Calculated properties

PdMgSr<sub>6</sub> (No. 38)
functional: r2SCAN
elastic constant (C11): 27.8 GPa
elastic constant (C12): 11.5 GPa
elastic constant (C13): 7.4 GPa
elastic constant (C22): 28.1 GPa
elastic constant (C23): 3.1 GPa
elastic constant (C33): 27.3 GPa

Cs<sub>3</sub>PO<sub>3</sub>S (No. 11)
functional: r2SCAN
elastic constant (C11): 36.2 GPa
elastic constant (C12): 13.2 GPa
elastic constant (C13): 19.8 GPa
elastic constant (C22): 48.4 GPa
elastic constant (C23): 20.2 GPa
elastic constant (C33): 51.7 GPa

xilingolite (Bi<sub>2</sub>Pb<sub>3</sub>S<sub>6</sub>)
functional: r2SCAN+rVV10
elastic constant (C46): 0.5 GPa

Ga<sub>2</sub>Ir<sub>2</sub>FeTi<sub>2</sub>Mg (No. 115)
functional: r2SCAN
elastic constant (C11): 302 GPa
elastic constant (C12): 64.8 GPa
elastic constant (C13): 149 GPa
elastic constant (C33): 204 GPa
elastic constant (C44): 113 GPa
elastic constant (C66): 31.2 GPa

Al<sub>4</sub>RhCoY<sub>2</sub> (No. 38)
functional: r2SCAN
elastic constant (C44): 35.4 GPa
elastic constant (C55): 56.3 GPa
elastic constant (C66): 92.1 GPa

La<sub>6</sub>CN<sub>2</sub> (No. 12)
functional: r2SCAN+rVV10
elastic constant (C44): 18.9 GPa
elastic constant (C55): 28.3 GPa
elastic constant (C66): 15.6 GPa
elastic constant (C15): 2.0 GPa
elastic constant (C25): 10.5 GPa
elastic constant (C35): 9.9 GPa

CsVO<sub>9</sub>S<sub>2</sub> (No. 14)
functional: r2SCAN
elastic constant (C46): 2.0 GPa

LaCrOS2 (Pnma)
functional: r2SCAN
elastic constant (C44): 44.6 GPa
elastic constant (C55): 41.4 GPa
elastic constant (C66): 57.3 GPa

PtIrNbTa (No. 47)
functional: r2SCAN
elastic constant (C11): 486 GPa
elastic constant (C12): 183 GPa
elastic constant (C13): 184 GPa
elastic constant (C22): 361 GPa
elastic constant (C23): 259 GPa
elastic constant (C33): 362 GPa

HfS3 (P21/m)
functional: r2SCAN+rVV10
elastic constant (C44): 20.9 GPa
elastic constant (C55): 11.8 GPa
elastic constant (C66): 37.5 GPa
elastic constant (C15): -0.3 GPa
elastic constant (C25): 0.6 GPa
elastic constant (C35): 1.6 GPa

Ga<sub>2</sub>MgBiO<sub>6</sub> (No. 15)
functional: r2SCAN
elastic constant (C11): 163 GPa
elastic constant (C12): 78.5 GPa
elastic constant (C13): 91.7 GPa
elastic constant (C22): 176 GPa
elastic constant (C23): 101 GPa
elastic constant (C33): 241 GPa

Au<sub>3</sub>Ba<sub>2</sub> (No. 166)
functional: r2SCAN
elastic constant (C11): 70.1 GPa
elastic constant (C12): 42.3 GPa
elastic constant (C13): 26.6 GPa
elastic constant (C33): 40.9 GPa
elastic constant (C44): 19.3 GPa
elastic constant (C14): -5.2 GPa

V<sub>3</sub>O<sub>5</sub>F (No. 6)
functional: r2SCAN+U
elastic constant (C11): 332 GPa
elastic constant (C12): 150 GPa
elastic constant (C13): 79.4 GPa
elastic constant (C22): 385 GPa
elastic constant (C23): 150 GPa
elastic constant (C33): 373 GPa

MgRh<sub>3</sub>S<sub>6</sub>O<sub>24</sub> (No. 146)
functional: r2SCAN
elastic constant (C11): 108 GPa
elastic constant (C12): 30.1 GPa
elastic constant (C13): 49.2 GPa
elastic constant (C33): 107 GPa
elastic constant (C44): 50.5 GPa
elastic constant (C14): -6.9 GPa

yttrium gallium garnet (No. 230)
functional: r2SCAN
elastic constant (C11): 288 GPa
elastic constant (C12): 119 GPa
elastic constant (C44): 93.9 GPa
measured: C11 = 287 GPa (single crystal), C12 = 116 GPa (single crystal), C44 = 95.47 GPa (ultrasonic velocities)

EuBN<sub>2</sub> (No. 167)
functional: r2SCAN
elastic constant (C11): 306 GPa
elastic constant (C12): 150 GPa
elastic constant (C13): 64.9 GPa
elastic constant (C33): 146 GPa
elastic constant (C44): 41.8 GPa
elastic constant (C14): -17.2 GPa